1. Zn$_{2}$GeSiN$_{4}$ (space group I-4, No. 82), -3% biaxial strain in the (001) plane: DD-RSH-CAM calculated direct gap E$_{g}$,dir 4.843 eV
2. Ge2SiN4 (space group Fd-3m), +2% biaxial strain in the (111) plane: DFT-PBEsol calculated direct gap E$_{g}$,dir 1.369 eV
3. SnSi2Ge3 (space group I-4m2), +2% uniaxial strain along [001], other dimensions held: DFT-HSE06 calculated direct gap E$_{g}$,dir 0.839 eV
4. BiNbO$_{4}$ (space group C2/c, No. 15), -1% biaxial strain in the (001) plane: DFT-PBEsol calculated direct gap E$_{g}$,dir 2.620 eV; vs lab value: BiNbO4 (P-1): optical gap = 3.36 eV (at an unstated temperature, by diffuse reflectance, on a polycrystal)
5. GeSi$_{5}$ (space group I-4m2, No. 119), -2.4% uniaxial strain along [001]: AK13 calculated direct gap E$_{g}$,dir 1.160 eV
6. CsNaS (space group P6$_{3}$/mmc, No. 194): DFT (LDA) calculated direct gap E$_{g}$,dir 2.128 eV
7. Th$_{3}$Te$_{3}$H$_{3}$IBr$_{2}$ (space group Cm, No. 8), on the lattice of Th3Se3H3IBr2: r2SCAN+D3(BJ) calculated direct gap E$_{g}$,dir 2.305 eV
8. SrLiSb (space group P-6m2, No. 187): r2SCAN+SOC calculated direct gap E$_{g}$,dir 1.328 eV
9. ordered Mg$_{0.5}$Zn$_{0.5}$O (space group P-3m1, No. 164): LDA (VWN) calculated direct gap E$_{g}$,dir 1.967 eV; vs lab value: Mg0.5Zn0.5O (alloy, P63mc): band gap = 4.5 eV (film)
10. BiTlF$_{6}$ (space group R-3, No. 148), +1.2% biaxial strain in the (10-10) plane: TASK calculated direct gap E$_{g}$,dir 3.962 eV
11. Mg2AgGaTe4 (space group I-42m): HISS calculated direct gap E$_{g}$,dir 2.568 eV, hole effective mass m$_{h}$* harmonically averaged over directions 0.435 mₑ, arithmetic mean of the Voigt and Reuss shear moduli 15.96 GPa, VRH Young's modulus 42.52 GPa, elastic constant C$_{11}$ 55.94 GPa, elastic constant C$_{12}$ 35.27 GPa
12. CoBr$_{3}$ (space group C2/m, No. 12), on the lattice of RhBr3: DFT-HSE06 calculated direct gap E$_{g}$,dir 2.695 eV
13. zinc-blende BeS, -1.5% biaxial strain in the (111) plane, other dimensions held: DFT-r2SCAN calculated direct gap E$_{g}$,dir 6.030 eV
14. BeGaAlTe4 (space group I-4), +1.6% biaxial strain in the (001) plane: PBEsol+D3(BJ)-ATM+SOC calculated direct gap E$_{g}$,dir 0.957 eV
15. RbLiS (space group F-43m, No. 216): DFT-HSE06 calculated direct gap E$_{g}$,dir 3.494 eV
16. Sr2CdO3 (space group Imm2), +2.4% biaxial strain in the (001) plane, other dimensions held: WC calculated direct gap E$_{g}$,dir 1.502 eV
17. Ruddlesden-Popper Ba2SnO4 (space group I4/mmm), +4.5% shear strain between [001] and [100]: DFT-HSE06 calculated direct gap E$_{g}$,dir 4.796 eV, elastic strain energy 4.754 meV per atom, shear stress 2.069 GPa
18. Mg$_{2}$CdZn$_{2}$Se$_{5}$ (space group R3m, No. 160), +1.5% biaxial strain in the (0001) plane, other dimensions held: GW (G0W0@r2SCAN) calculated direct gap E$_{g}$,dir 2.367 eV
19. MgCd$_{5}$Se$_{4}$Te$_{2}$ (space group P31m, No. 157): DFT-HSE06 calculated direct gap E$_{g}$,dir 1.600 eV
20. HfMo2O8 (space group P-3m1), -3.6% biaxial strain in the (0001) plane: DD-RSH-CAM calculated direct gap E$_{g}$,dir 6.550 eV
21. LuCuO$_{2}$ (space group R-3m, No. 166), +2% biaxial strain in the (10-10) plane, other dimensions held: MS0 calculated direct gap E$_{g}$,dir 2.890 eV
22. Li2CdI4 (space group P-42m), +2.4% biaxial strain in the (001) plane, other dimensions held: DFT-HSE06 calculated direct gap E$_{g}$,dir 3.677 eV
23. zinc-blende InP: GW (G0W0@r2SCAN) calculated direct gap E$_{g}$,dir 1.343 eV; vs lab value: band gap = 1.29 eV (298 K)
24. wurtzite-stannite MgCu$_{2}$SiS$_{4}$, -3.6% biaxial strain in the (010) plane, other dimensions held: sX-LDA calculated direct gap E$_{g}$,dir 3.289 eV; vs lab value: unstrained MgCu2SiS4 (Pmn21): band gap = 3.2 eV (powder, UV/Vis/NIR diffuse reflectance)